Calculated properties

OH2SCl4 (P1) was studied in r²SCAN+D3, where its calculated band gap equals 2.80 eV. Within r²SCAN+U, VO (vanadium(II) oxide) (Cmcm) is found to have a volume per atom of 10.0 Å3/atom. Measurements on VO (Fm-3m) find a volume of 8.74 Å³/atom (diffraction). Within HSEsol, K2CdSiS4 (C222) is found to have a calculated Eg^dir of 3.73 eV, a crystal density of 3.08 g/cm³ and an energy above the convex hull of competing phases of 51 meV per atom. BaPd4Ge4 (I4/m) was studied in r2SCAN, where its crystal density equals 7.89 g/cm³, its atomization energy per atom equals 4.32 eV atom⁻¹ and its Fermi-level density of states equals 0.292 per eV per atom. Within r2SCAN, Ag3CuF6 (I4/m) is found to have a crystal density of 6.21 g/cm³, an energy above the convex hull of competing phases of 13 meV per atom and an atomization energy per atom of 3.21 eV atom⁻¹. Ta4GeAs3 (Pmmn) (non-spin-polarized) was studied in r2SCAN, where its calculated band gap equals 0.00 eV. Within PBEsol+DMFT at 600 K, paramagnetic, Sr2Mn3Bi2O2 (I4/mmm) (double counting: following, kelvin: 600) is found to have a DMFT band gap in the paramagnetic phase of 0.8 eV, a DMFT long-time local moment along one axis in the paramagnetic state, maximum over sites of 4.8 Bohr magnetons and a maximum DMFT instantaneous local moment √⟨m_z²⟩ of 4.79 Bohr magnetons. Within r²SCAN+U, CrRuO4 (I41md) is found to have a crystal density of 5.88 g/cm³. Li4Si3O8 (I-4) was studied in HSE06, where its calculated band gap equals 6.87 eV. Cd13Sb10 (P1) was studied in r²SCAN+rVV10, where its atomization energy per atom equals 2.02 eV atom⁻¹. Within PBE, Tm4Ni2InGe4 (C2/m) is found to have a formation energy of -0.77 eV atom⁻¹. Within r²SCAN+U, NaCo2MnO6 (Cm) is found to have a formation energy of -1.48 eV atom⁻¹. LuTaO4 (lutetium orthotantalate) (P21) was studied in PBEsol, where its formation energy equals -3.25 eV atom⁻¹. ScMn2Ga (Pmmn) was studied in r2SCAN, where its formation energy equals -0.22 eV atom⁻¹. RbBiAl2O6 (C2/m) was studied in r²SCAN+rVV10, where its magnetization M equals 0.00 μB/atom. Within r2SCAN, Al2SiCN2 (Cmc21) is found to have a formation energy of -1.15 eV atom⁻¹.